Calculations on ordered Ga$_{0.5}$Al$_{0.5}$N (space group R$\bar{3}$m, rhombohedral) with r²SCAN (remark: without LO-TO splitting) yield a top zone-centre optical mode of 785 1/cm.

Calculations on Mg3SeTe2 (space group P3m1) with PET-OMAD-S+D3(BJ) (machine-learned potential) (remark: without LO-TO splitting) yield a top zone-centre optical mode of 311 1/cm.

Calculations on Al$_{2}$Ga$_{2}$GeO$_{8}$ (space group Cm, monoclinic) with SevenNet-l3i5 (machine-learned potential) (remark: without LO-TO splitting) yield a top zone-centre optical mode of 811 1/cm.

Calculations on CsBr (space group Fm$\bar{3}$m, cubic) (lattice fixed to that of RbBr) with GGA-PBEsol (remark: without LO-TO splitting) yield a top zone-centre optical mode of 102 1/cm. Experiment gives unstrained CsBr (Pm-3m) a highest zone-centre phonon of 76.39 cm⁻¹ (measured phonon dispersion).

Calculations on ordered InP$_{0.5}$As$_{0.5}$ (space group P$\bar{4}$m2, tetragonal) (+1.2% equibiaxial strain in (001)) with PET-MAD-S 1.6+D3(BJ) (machine-learned potential) (remark: without LO-TO splitting) yield a top zone-centre optical mode of 296 1/cm.

With LDA, we obtain for rocksalt AgCl (space group Fm$\bar{3}$m, cubic) (remark: without LO-TO splitting) a top zone-centre optical mode of 132 1/cm. When it is measured, the highest zone-centre phonon is 119 cm⁻¹ (25 K, far-infrared reflection).

Calculations on rock-salt ScN (space group Fm-3m) with GGA-PBE (remark: without LO-TO splitting) yield a top zone-centre optical mode of 283 1/cm. When ScN (Fm-3m) is measured, the highest zone-centre phonon is 340.7 cm⁻¹ (film, spectroscopic ellipsometry).

With PET-MAD-S 1.6 (machine-learned potential), we obtain for ordered AlSb$_{0.25}$As$_{0.75}$ (space group P$\bar{4}$3m, cubic) (remark: without LO-TO splitting) a top zone-centre optical mode of 379 1/cm.

With PBE+D3(BJ), we obtain for I4MnPb (space group R-3m) (remark: without LO-TO splitting) a top zone-centre optical mode of 168 1/cm.

Calculations on MoW$_{2}$Si$_{6}$ (space group C222, orthorhombic) (+1.5% biaxial strain parallel to (001), zero out-of-plane strain) with MACE-MPA-0 (machine-learned potential) (remark: without LO-TO splitting) yield a top zone-centre optical mode of 409 1/cm.

With GGA-PBE, we obtain for ordered Hf$_{0.5}$Zr$_{0.5}$Se$_{2}$ (space group I$\bar{4}$m2, tetragonal) (at a pressure of 4.5 GPa) (remark: without LO-TO splitting) a top zone-centre optical mode of 222 1/cm.

Calculations on AlB2-type YB$_{2}$ (-1.5% [1$\bar{1}$00] uniaxial strain) with GGA-PBEsol (remark: without LO-TO splitting) yield a top zone-centre optical mode of 648 1/cm.

Calculations on NiCoSi$_{4}$ (space group P4/mmm, tetragonal) (+1% equibiaxial strain in (001)) with GFN1-xTB (tight binding) (remark: without LO-TO splitting) yield a top zone-centre optical mode of 348 1/cm.

Calculations on HgCd$_{2}$SSe$_{2}$ (space group I$\bar{4}$m2, tetragonal) with SevenNet-l3i5 (machine-learned potential) (remark: without LO-TO splitting) yield a top zone-centre optical mode of 232 1/cm.

With SevenNet-l3i5 (machine-learned potential), we obtain for AgLi$_{2}$SbBr$_{6}$ (space group Fm$\bar{3}$m, cubic) (remark: without LO-TO splitting) a top zone-centre optical mode of 169 1/cm.

Calculations on zincblende HgSe (space group F$\bar{4}$3m, cubic) (at a pressure of 2 GPa) with r²SCAN (remark: without LO-TO splitting) yield a top zone-centre optical mode of 127 1/cm. Experimentally, HgSe (F-43m) at ambient pressure has a highest zone-centre phonon of 133 cm⁻¹ (90 K, Raman scattering).

With GGA-PBEsol, we obtain for Ti$_{2}$CsCP (space group P4mm, tetragonal) (remark: without LO-TO splitting) a top zone-centre optical mode of 587 1/cm.

With Stillinger-Weber (force field), we obtain for Hg$_{3}$Se$_{2}$Te (space group P3m1, trigonal) (remark: without LO-TO splitting) a top zone-centre optical mode of 211 1/cm.

Calculations on ZrO$_{2}$ (space group P4$_{2}$/nmc, tetragonal) with GGA-PBE (remark: without LO-TO splitting) yield a top zone-centre optical mode of 621 1/cm. In the lab, ZrO2 (P42/nmc) shows a highest zone-centre phonon of 648 cm⁻¹ (tetragonal, powder, Raman spectroscopy).

Calculations on a 2D sheet of BP with LDA (remark: without LO-TO splitting) yield a top zone-centre optical mode of 991 1/cm.

Calculations on TiWO$_{4}$ (space group Cmmm, orthorhombic) with PET-OMat-S (machine-learned potential) (remark: doubtful: it relaxed to a cell whose proportions differ from the given one's by over 8%; without LO-TO splitting) yield a top zone-centre optical mode of 740 1/cm.

With MACE-MPA-0 (machine-learned potential), we obtain for YInSiGeO7 (space group P1) (remark: without LO-TO splitting) a top zone-centre optical mode of 938 1/cm.

With PET-OMat-S+D3(BJ) (machine-learned potential), we obtain for Cd$_{2}$Sb$_{2}$Te$_{5}$ (space group P$\bar{3}$m1, trigonal) (remark: without LO-TO splitting) a top zone-centre optical mode of 163 1/cm.

Calculations on ordered Ga$_{0.5}$Al$_{0.5}$P (space group P3m1, trigonal) (at a pressure of 2 GPa) with PBE+D3(BJ) (remark: without LO-TO splitting) yield a top zone-centre optical mode of 458 1/cm.